Calculated properties

When a 2D sheet of CoFeO4 is calculated with PBE+U, the computed electronic band gap is 0.00 eV.
We ran HSE06 on AlGaGe2Li2 (R3m, rhombohedral) and found that its computed electronic band gap is 0.48 eV.
We ran LDA on Ga2SeTe (P-6m2, hexagonal) and found that its computed electronic band gap is 0.00 eV. When GaTe0.5Se0.5 (alloy, monoclinic, C2/m) is measured, the band gap is 1.8 eV (nanostructure, photoluminescence).
We ran PBE on Zr11VO24 (Pmm2) and found that its computed electronic band gap is 0.30 eV.
We ran PBE on CuGaPt (F-43m, cubic) and found that its computed electronic band gap is 0.00 eV.
When AlBiSb2Te6 (R3m, rhombohedral) (+2.4% equibiaxial strain in (0001)) is calculated with r²SCAN+D3(BJ), the computed electronic band gap is 0.18 eV.
When AsCd2O7V (C2/m, monoclinic) (ordered, space group C2/m, 0% unlike pairs) is calculated with PBEsol+U, the computed electronic band gap is 2.33 eV.
We ran PBE on chalcopyrite magnesium silicon phosphide (I-42d, tetragonal) (+3% biaxial strain in (001), no Poisson relaxation) and found that its computed electronic band gap is 1.39 eV. In the lab, unstrained MgSiP2 (chalcopyrite, I-42d) shows a band gap of 2.34 eV (UV-vis-NIR transmittance).
We ran PW91 on BePS4Y3 (P-43m, cubic) (-3% equibiaxial strain in (001)) and found that its computed electronic band gap is 1.44 eV.
When ReS8W3 (Pmm2, orthorhombic) (-1.2% [001] uniaxial strain) is calculated with GFN1-xTB (tight binding) (remark: doubtful: it relaxed to a cell whose proportions differ from the given one's by over 8%), the computed electronic band gap is 0.00 eV.
We ran LDA on InN5Sc4 (R-3m, rhombohedral) (uniaxially strained by +1% along [11-20], zero transverse strain) and found that its computed electronic band gap is 0.31 eV.
We ran HSE06@PBE on Ge3N8Si2Sn (Pm, monoclinic) and found that its computed electronic band gap is 3.35 eV.
We ran PBEsol on FeNbO4 (Cmmm) (-1% biaxial strain in the (001) plane) (remark: not the ground state) and found that its computed electronic band gap is 0.00 eV. Measurements on unstrained FeNbO4 (phase not stated) find an optical gap of 2.05 eV (indirect, photoelectrolysis quantum efficiency).
We ran HSE06@PBE on perite (BiClO2Pb) (-2% equibiaxial strain in (100)) and found that its computed electronic band gap is 2.84 eV. Experiment gives BiClO2Pb (Cmcm) an optical gap of 2.45 eV (at an unstated temperature, by diffuse reflectance, on a powder).
When CdMoO6Sn (P312, trigonal) is calculated with PBE, the computed electronic band gap is 1.87 eV.
When AlAs2Ga4InP4 (Cm, monoclinic) (-2% equibiaxial strain in (100)) is calculated with HSE06, the computed electronic band gap is 1.91 eV.
We ran HSE06 on SnCdSeTe (Pm) and found that its computed electronic band gap is 0.00 eV.
When CsCl-type cesium auride is calculated with HSE06@PBE, the computed electronic band gap is 1.25 eV. In experiments on it, the optical gap is 2.5 eV (strong excitonic absorption threshold, weaker absorption at lower energies, optical absorption).
We ran revPBE on zinc-blende SiSn (uniaxially strained by +2% along [111], zero transverse strain) and found that its computed electronic band gap is 0.00 eV.
When Ga3InP2Sb2 (Pm, monoclinic) is calculated with PBE, the computed electronic band gap is 0.00 eV.
When yttrium tantalate (YTaO4) (P-4m2, tetragonal) (pressurized to 4 GPa) is calculated with PBE0@PBE, the computed electronic band gap is 5.07 eV. Experimentally, YTaO4 (phase not stated) at ambient pressure has an optical gap of 5.0 eV (luminescence excitation spectrum).
We ran rSCAN on zinc-blende beryllium sulfide (F-43m, cubic) (+1.5% [001] uniaxial strain) and found that its computed electronic band gap is 3.51 eV. Experimentally, unstrained BeS (F-43m) has a band gap of 5.5 eV.
When TaZr (Pm-3m, cubic) is calculated with r²SCAN, the computed electronic band gap is 0.00 eV.
When magnesium metagermanate (MgGeO3) (R32, rhombohedral) (+1.6% equibiaxial strain in (11-20)) is calculated with r²SCAN, the computed electronic band gap is 3.57 eV. In the lab, unstrained MgGeO3 (Pbca) shows an optical gap of 5.68 eV (polycrystal, 295 K, diffuse reflectance).
When FeMnNi3Pd3 (P-4m2, tetragonal) (-2.4% biaxial strain in (100), no Poisson relaxation) is calculated with PBEsol, the computed electronic band gap is 0.00 eV.
We ran GW (G₀W₀@PBE) on Zr2Fe2AsI (R3m) (at 10 GPa) and found that its computed electronic band gap is 0.72 eV.
When O5TaV (Pnma, orthorhombic) is calculated with GLLB-SC, the computed electronic band gap is 3.86 eV.
We ran LDA on HfO5W (Pmn21, orthorhombic) (+0.5% equibiaxial strain in (010)) and found that its computed electronic band gap is 0.61 eV.
When Sc3AlN4 (Pm) is calculated with PBEsol, the computed electronic band gap is 0.99 eV.
We ran PBEsol on vacancy-ordered double perovskite cesium tin(IV) chloride and found that its computed electronic band gap is 2.58 eV. In experiments on Cs2SnCl6 (Fm-3m), the optical gap is 4.4 eV (cubic vacancy-ordered perovskite, powder, optical absorption).
When wurtzite cadmium selenide (-1% [0001] uniaxial strain) is calculated with PBEsol+D3(BJ), the computed electronic band gap is 0.80 eV. Experiment gives unstrained CdSe (wurtzite, P63mc) a band gap of 1.73 eV (at Γ).
We ran LDA on PbSnSSe (P-6m2) and found that its computed electronic band gap is 0.31 eV.